Computed values

In experiments on unstrained AgAlS2 (chalcopyrite, I-42d), the band gap is 3.13 eV. We ran DFT-HSE06 on silver aluminum sulfide (AgAlS₂) (space group P3m1, trigonal) (under biaxial strain of -0.5% in the (101̄0) plane) and found that its calculated Eg is 2.9 eV.

Measurements on CaTe (Fm-3m) find an optical gap of 4.1 eV. We ran DFT-HSE06 on calcium telluride (CaTe) (space group Pmmn, orthorhombic) and found that its calculated Eg is 3.6 eV.